GGA-PBE predicts that Nb$_3$Ti$_2$CN$_4$ in #71 has a cell volume per atom of 10.5 Å³/atom.
GGA-PBEsol predicts that HfZrSiO$_6$ in #3 has a cell volume per atom of 20.7 Å³/atom.
PET-OMat-S (machine-learned potential) gives sodium sulphide in #194 a cell volume per atom of 20.8 Å³/atom. Measurements on Na2S (Fm-3m) find a volume of 23.39 Å³/atom (diffraction).
MACE-MPA-0 (machine-learned potential) gives ordered Hf$_{0.25}$Ti$_{0.75}$Si$_{0.5}$Ge$_{0.5}$ in #6 (pressure: 4.5 GPa) a cell volume per atom of 15.5 Å³/atom.
MACE-MPA-0 (machine-learned potential) predicts that SnTiPb$_2$O$_6$ in #25 ((100) in-plane biaxial strain of -0.75%) has a cell volume per atom of 13.6 Å³/atom.
GGA-PBEsol gives ordered Zr$_{0.25}$Ti$_{0.75}$O$_2$ in #115 (ε_[110] = +0.75%, uniaxial) a cell volume per atom of 12.1 Å³/atom.
r²SCAN predicts that CrPbO$_3$ in #221 (remark: not the ground state) has a cell volume per atom of 11.5 Å³/atom.
SevenNet-0 (machine-learned potential) predicts that Sc2O3 in R3m has a cell volume per atom of 12.6 Å³/atom. Experimentally, Sc2O3 (Ia-3) has a volume of 11.89 Å³/atom (296 K, diffraction).